Computed values

WC run on Ag5Sr in P6/mmm finished: volume = 21.1 Å³ per atom [measured: volume 21.47 Å³/atom (diffraction)]
DFT-LDA run on Heusler SnNi2Ti, at 8 GPa finished: volume = 12.8 Å³ per atom [measured: SnNi2Ti (Fm-3m) at ambient pressure: volume 14.11 Å³/atom (diffraction)]
PBE+D3 run on Ca3NSb in Pm-3m finished: volume = 22.4 Å³ per atom [measured: volume 22.87 Å³/atom (diffraction)]
PET-MAD-S 1.6 (machine-learned potential) run on zinc blende aluminum phosphide finished: volume = 20.5 Å³ per atom
DFT (PBEsol) run on hcp Y in P63/mmc finished: volume = 31.4 Å³ per atom [measured: volume 33.18 Å³/atom (diffraction)]
DFT (PBEsol) run on V in Im-3m finished: volume = 13.0 Å³ per atom [measured: volume 13.94 Å³/atom (diffraction)]
GFN1-xTB (tight binding) run on cubic boron arsenide in F-43m finished: volume = 13.1 Å³ per atom [measured: volume 13.63 Å³/atom (diffraction)]
PET-OMAD-S (machine-learned potential) run on CaCd2Sb2 in P-3m1 finished: volume = 27.8 Å³ per atom [measured: volume 28.44 Å³/atom (diffraction)]
DFT (PBEsol) run on rock salt strontium telluride in Fm-3m, +3.6% biaxial strain in the (111) plane finished: volume = 37.4 Å³ per atom
SevenNet-l3i5 (machine-learned potential) run on cubic perovskite cesium cadmium bromide finished: volume = 35.6 Å³ per atom [measured: volume 30.28 Å³/atom (diffraction)]
PET-OMAD-S (machine-learned potential) run on SnAg3 in Pm-3m finished: volume = 18.2 Å³ per atom [measured: SnAg3 (Pmmn): volume 18.49 Å³/atom (diffraction)]
r2SCAN meta-GGA run on TaNbB2 in P4/mmm finished: volume = 12.1 Å³ per atom